formula; symmetry; case; method; remark; result; measured
ordered Cd0.5Hg0.5As2; P2221, no. 17; 2 + 2 superlattice; PBEsol; doubtful; density of states within about 0.4 eV of the Fermi energy 0.148 states/eV per atom; -
LaNi2Ge2; I4/mmm; -; LDA; -; density of states within about 0.4 eV of the Fermi energy 0.766 states/eV per atom; -
VTiSi2; Immm, no. 71; -; r2SCAN; -; "cell length a 3.443 angstrom; unit cell dimension b 4.259 angstrom; c lattice constant 7.442 angstrom; ρ_calc 4.716 g/cm3; nearest-neighbor distance averaged over all atoms 2.527 angstrom; mean interatomic distance between silicon and its 12 nearest neighbouring atoms 2.700 angstrom"; -
SnSSe; -; sheet, two layers, turned 180°, Se over S; r2SCAN+D3(BJ); doubtful; conduction band minimum below the vacuum level 5.67 eV; -
BiSbSe2Te; -; sheet, two layers, turned 180°, Se over Te; r2SCAN+D3(BJ); doubtful; conduction band minimum below the vacuum level 4.55 eV; -
PtVNi; P4/nmm, no. 129; 1 + 1 superlattice; RPBE; -; "density of states within about 0.4 eV of the Fermi energy 1.069 states/eV per atom; spin polarization near EF 31.96 %; highest spin magnetic moment among all atomic sites 0.570 Bohr magnetons"; -
zinc blende GaAs; -; -; MS2; -; atomic volume 23.0 Å3/atom; volume 22.59 Å³/atom (diffraction)
InYOSe; Pmm2, no. 25; -; MACE-MPA-0 (machine-learned potential); -; atomic volume 29.2 Å3/atom; -
Gd2LaYO6; P3m1; 2 + 2 superlattice; PBEsol; -; atomic volume 14.2 Å3/atom; -
SnS2; -; sheet, two layers, parallel, S over Sn; PBEsol+D3; -; ionisation energy 6.80 eV; -
PbI2; -; sheet, two layers, parallel, I over a deeper I; PBE+D3(BJ); -; ionisation energy 6.24 eV; -
Cr3Si-type Mo3Si; -; -; LDA; -; density of states within about 0.4 eV of the Fermi energy 0.441 states/eV per atom; -
2H-GaSb; -; -; PBEsol; -; "cell length a 4.308 angstrom; c lattice constant 7.095 angstrom; ρ_calc 5.577 g/cm3; nearest-neighbor distance averaged over all atoms 2.643 angstrom; mean interatomic distance between gallium and its 4 nearest neighbouring atoms 2.646 angstrom"; GaSb (F-43m): density 5.6137 g/cm³ (single crystal, 298 K)
AlGa3Sb2As2; Pmm2, no. 25; 2 + 2 superlattice; r2SCAN; -; orientationally averaged effective hole mass (harmonic average) 0.103 m_0; -
BiSbTe3; -; sheet; PBE+D3(BJ); -; conduction band minimum below the vacuum level 4.23 eV; -
InCuO2; P3m1, no. 156; -; LDA; -; density of states within about 0.4 eV of the Fermi energy 0.377 states/eV per atom; -